formula; space group; system; functional; remark; bulk resistivity at room temperature [micro-ohm cm]; measured
V3PdCu; I4mm; -; r2SCAN; -; 39.3; -
Nb3B2; P4/mbm; on the lattice of V3B2; PBEsol; -; 5.3; -
HfGe; P63/mmc; started as NiAs type; r2SCAN; doubtful: two programs disagree under PBEsol; 25.8; HfGe (Pnma): resistivity 160 μΩ cm (polycrystal, 293 K, four-probe)
N2 Ta1 W1; P-6, no. 174; -; r2SCAN; doubtful; 111.4; -
ZrNi4Sn; F-43m; on the lattice of ZrNi4Zn; PBEsol; -; 56.2; -
As1 P1 Zr2; R3m, no. 160; -; r2SCAN; doubtful; 45.2; -
La2CuGaAl6; P4mm; -; PBEsol; -; 33.6; -
AgIn; Pmma; -; PBEsol; -; 12.4; -
C1 Ti6; Cmmm, no. 65; -; PBEsol; -; 63.4; -
SrCu4In; F-43m; -; r2SCAN; -; 17.9; -
C2 Si1 Ti2 W1; P6_3/mmc, no. 194; -; PBEsol; -; 24.8; -
Pt1 Rh1 V1 W1; Pmmm, no. 47; -; r2SCAN; -; 10.4; -
RhCu2Al; P4/mmm; -; PBEsol; -; 9.7; -
YPdSi2; R-3m; -; r2SCAN; -; 24.2; -
As1 Mo1; P-6m2, no. 187; -2% [0001] uniaxial strain; r2SCAN; -; 14.0; -
Mg1 Pt2 Sc2; Immm, no. 71; -; r2SCAN; -; 33.2; -